Calculations on AlB2N2P [P3m1] (+1.5% biaxial strain in the (0001) plane) with PBE0 yield a calculated smallest direct gap of 3.046 eV.
With GW (G0W0 from PBE), we obtain for orthorhombic BeCdSeTe [Pmm2] a calculated smallest direct gap of 1.891 eV.
Calculations on LiGaSi [F-43m] (on the lattice of LiAlSi) with HSE06 hybrid DFT yield a calculated smallest direct gap of 1.690 eV.
With GGA-PBE, we obtain for CdZnS2 [R3m] a calculated smallest direct gap of 1.374 eV.
With GW (G0W0 from PBE), we obtain for fluorite-type SrCl2 [Fm-3m] (+0.5% biaxial strain in the (110) plane) a calculated smallest direct gap of 8.085 eV. Experiment gives unstrained SrCl2 (Fm-3m) a band gap of 7.5 eV (Cl K and L2).
Calculations on wurtzite CdSe [P63mc] with WC yield a calculated smallest direct gap of 0.452 eV. Experimentally, it has a band gap of 1.74 eV (hexagonal).
Calculations on rhombohedral MgZnO2 [R-3m] with PBE0@PBE yield a calculated smallest direct gap of 5.570 eV. Experiment gives MgZnO2 (alloy, P63mc) a band gap of 4.5 eV (film).
With GGA-PBEsol, we obtain for anatase-type SnO2 [I41/amd] a calculated smallest direct gap of 1.864 eV. When SnO2 (tetragonal, P42/mnm) is measured, the band gap is 3.6 eV.
With mBJ, we obtain for AlH3 [R-3c] (-0.75% biaxial strain in the (0001) plane) a calculated smallest direct gap of 4.274 eV. Experimentally, unstrained AlH3 (R-3c) has an optical gap of 3.72 eV (powder, UV-vis diffuse reflectance absorption edge).
Calculations on wurtzite InSb (input structure: wurtzite (B4)) with r2SCAN+rVV10 (remark: doubtful: the gap is so narrow that the bands may be crossed or inverted) yield a calculated smallest direct gap of 0.112 eV. Measurements on InSb (zincblende, F-43m) find a band gap of 0.18 eV (298 K).
Calculations on 3C-SiC [F-43m] (-1% uniaxial strain along [001]) with GGA-PBE yield a calculated smallest direct gap of 4.530 eV. When unstrained SiC (cubic, F-43m) is measured, the smallest direct gap is 6.0 eV (300 K).
With GGA-PBEsol, we obtain for rhombohedral AgHF2 [R-3m] (constrained to the NaHF2 lattice) a calculated smallest direct gap of 1.170 eV.